- monoclinic BaSrV₂O₇ (No. 5): DFT-r2SCAN mass per unit volume 3.829 g/cm3, avg. NN distance r_NN 1.853 angstrom, lattice parameter a 7.829 angstrom, unit-cell edge length b 9.884 angstrom, c-axis length 5.000 angstrom, β (conventional cell) 100.3 °
- orthorhombic TiCoSi (No. 62): DFT-PBEsol mass per unit volume 5.910 g/cm3, avg. NN distance r_NN 2.369 angstrom, lattice parameter a 6.056 angstrom, unit-cell edge length b 3.675 angstrom, c-axis length 6.812 angstrom, average of the 12 shortest interatomic distances from the Co site 2.592 angstrom [experiment: a = 6.1 Å (powder, Guinier X-ray diffraction, on the paper's own axes)]
- orthorhombic AgCuHfSe₃ (No. 63): DFT-PBEsol mass per unit volume 8.245 g/cm3, avg. NN distance r_NN 2.537 angstrom, lattice parameter a 3.738 angstrom, unit-cell edge length b 12.73 angstrom, c-axis length 9.936 angstrom, average of the 12 shortest interatomic distances from the Ag site 3.145 angstrom
- SrSnAs (Cmcm): DFT-PBEsol mass per unit volume 5.510 g/cm3, avg. NN distance r_NN 2.924 angstrom, lattice parameter a 4.283 angstrom, unit-cell edge length b 18.52 angstrom, c-axis length 4.273 angstrom, average of the 8 shortest interatomic distances from the Sn site 3.294 angstrom
- Li2InGaTe4 (I-42m): DFT-r2SCAN mass per unit volume 4.695 g/cm3, avg. NN distance r_NN 2.687 angstrom, lattice parameter a 6.199 angstrom, c-axis length 13.05 angstrom, average of the 4 shortest interatomic distances from the Li site 2.735 angstrom
- monoclinic SbTe₂ (No. 12): r2SCAN+D3(BJ) mass per unit volume 6.128 g/cm3, avg. NN distance r_NN 2.800 angstrom, lattice parameter a 18.01 angstrom, unit-cell edge length b 4.332 angstrom, c-axis length 13.19 angstrom, β (conventional cell) 127.4 °
- trigonal Al₂Ga₂N₃As (No. 156): DFT-r2SCAN mass per unit volume 4.793 g/cm3, avg. NN distance r_NN 1.991 angstrom, lattice parameter a 3.330 angstrom, c-axis length 11.20 angstrom, average of the 4 shortest interatomic distances from the N site 1.986 angstrom
- rhombohedral Cu₂Ge₂STe₃ (No. 160): DFT-r2SCAN mass per unit volume 6.654 g/cm3, avg. NN distance r_NN 2.732 angstrom, lattice parameter a 3.907 angstrom, c-axis length 38.91 angstrom, d_avg (Cu site to first-shell neighbours) 2.693 angstrom
- orthorhombic Ta₂MoCu₆Al₃ (No. 65): DFT-r2SCAN mass per unit volume 9.423 g/cm3, avg. NN distance r_NN 2.552 angstrom, lattice parameter a 3.984 angstrom, unit-cell edge length b 11.94 angstrom, c-axis length 6.817 angstrom, avg. distance from Ta to its 12 NNs 2.769 angstrom
- monoclinic Cd₂Mg₄SOTe₄ (No. 5): DFT-r2SCAN mass per unit volume 4.386 g/cm3, avg. NN distance r_NN 2.487 angstrom, lattice parameter a 6.161 angstrom, unit-cell edge length b 17.56 angstrom, c-axis length 6.164 angstrom, β (conventional cell) 90.92 °
- monoclinic ZrTaPd₁₀ (No. 12): DFT-r2SCAN mass per unit volume 11.99 g/cm3, avg. NN distance r_NN 2.735 angstrom, lattice parameter a 7.968 angstrom, unit-cell edge length b 7.970 angstrom, c-axis length 6.160 angstrom, β (conventional cell) 108.9 °
- monoclinic AgPO₃ (No. 12): DFT-r2SCAN mass per unit volume 5.684 g/cm3, avg. NN distance r_NN 1.821 angstrom, lattice parameter a 4.652 angstrom, unit-cell edge length b 7.875 angstrom, c-axis length 6.397 angstrom, β (conventional cell) 111.3 °
- tetragonal K₃O₄Br (No. 139): DFT-r2SCAN mass per unit volume 2.423 g/cm3, avg. NN distance r_NN 2.016 angstrom, lattice parameter a 4.257 angstrom, c-axis length 19.75 angstrom, average of the 6 shortest interatomic distances from the Br site 3.106 angstrom
- monoclinic SnSeS (No. 10): r2SCAN+D3(BJ) mass per unit volume 5.149 g/cm3, avg. NN distance r_NN 2.622 angstrom, lattice parameter a 6.117 angstrom, unit-cell edge length b 3.744 angstrom, c-axis length 6.471 angstrom, β (conventional cell) 90.74 °
- B1 CdO: DFT-r2SCAN mass per unit volume 8.088 g/cm3, avg. NN distance r_NN 2.362 angstrom, lattice parameter a 4.724 angstrom, minimum Cd–neighbor distance d_min 2.362 angstrom [experiment: density 8150 kg/m³ (cubic, 298 K), a = 4.695 Å (298 K)]
- InGaAl3As5 (R3m): DFT-r2SCAN mass per unit volume 4.443 g/cm3, avg. NN distance r_NN 2.470 angstrom, lattice parameter a 4.071 angstrom, c-axis length 50.01 angstrom, average of the 4 shortest interatomic distances from the As site 2.497 angstrom